Calculated properties

Ti3RuCN3 (space group Pmm2) | DFT-LDA (remark: doubtful: it includes the strain energy of another functional's geometry) | E_form -1.54 eV/atom
ordered BeHg2Se2.5Te0.5 (space group #156) | PET-OMAD-S (machine-learned potential) | C44 17.32 GPa | Poisson's ratio (Voigt–Reuss–Hill average) 0.364 | polycrystalline longitudinal sound velocity 3.128 km s⁻¹ | polycrystalline shear wave velocity 1.448 km s⁻¹ | Debye temperature (elastic) 165.2 K
NbTiGeSi3 (space group C2) | DFT (PBEsol) | density of states within about 0.2 eV of the Fermi energy 0.260 states/eV per atom | shear modulus (VRH average) 125.2 GPa | Hill Young's modulus E_H 299.0 GPa | free-carrier plasma energy averaged over all directions 4.172 eV | product of resistivity and electron mean free path, averaged over directions 20.71 10⁻¹⁶ Ω m² | Poisson's ratio (Voigt–Reuss–Hill average) 0.194
γ-Mg2SiO4, (001)-plane biaxial strain: -1.2% | r2SCAN meta-GGA | strain energy 3.335 meV per atom | average in-plane stress (tensile positive) -4.870 GPa
GaNaSe2 (space group #140) | r2SCAN meta-GGA | density ρ 4.490 g/cm^3 | mean distance to the closest neighbouring atom 2.623 angstrom | unit-cell edge length a 7.618 angstrom | unit-cell edge length c 6.390 angstrom | average distance from Ga to its 4 nearest neighbors 2.432 angstrom
Al2O3 (space group #194), under an applied pressure of 4 GPa | rSCAN | calculated E_gap 5.44 eV [expt.: Al2O3 (sapphire, R-3c) at ambient pressure: band gap 9.0 eV (300 K)]
HfCaNa2Te4 (space group #10), (001)-plane biaxial strain: -0.8% | DFT (PBEsol) | lowest zone-centre optic mode frequency (negative when imaginary) 45.64 cm⁻¹
H4SnP2F2 (space group #12), (001)-plane biaxial strain: -1% | PET-OMAD-S+D3(BJ) (machine-learned potential) | V/N 13.4 Å³/atom
ordered Sn0.9Si0.1 (space group #160), (0001)-plane biaxial strain: +2% | PET-MAD-S 1.6 (machine-learned potential) | lowest zone-centre optic mode frequency (negative when imaginary) 27.32 cm⁻¹
SnPd2Lu (space group #225) | optPBE-vdW | V/N 19.2 Å³/atom [expt.: volume 18.34 Å³/atom (diffraction)]
MgHgSe2 (space group P-4m2), +1.2% biaxial strain in the (001) plane | HSE06 hybrid DFT | lowest zone-centre optic mode frequency (negative when imaginary) 44.96 cm⁻¹
CSbO3 (space group R-3m), on the lattice of CBiO3 | rVV10 (remark: without LO-TO splitting) | highest-frequency Γ mode without LO–TO splitting 1391 cm⁻¹
CaNa2KH5 (space group #71) | r2SCAN meta-GGA | lowest zone-centre optic mode frequency (negative when imaginary) -123.8 cm⁻¹ | relative permittivity ε_r (electronic contribution, averaged over directions) 2.814 | static refractive index n(0) averaged over directions 1.678
InAuRhY (space group #47) | rev-vdW-DF2 | E_form -0.59 eV/atom
Cr4Ti4C3N (space group #107) | MACE-MPA-0 (machine-learned potential) | shear modulus (VRH average) 150.3 GPa | Hill Young's modulus E_H 376.1 GPa | max. Γ phonon freq. (computed cell) 606.9 cm⁻¹ | formation energy referenced to the P4/nmm phases of TiCrN and TiCrC 14.03 meV per atom | Poisson's ratio (Voigt–Reuss–Hill average) 0.251 | polycrystalline longitudinal sound velocity 8.863 km s⁻¹
AgBSe2 (space group #9) | r2SCAN meta-GGA | harmonic mean of the directional hole effective masses 0.744 m₀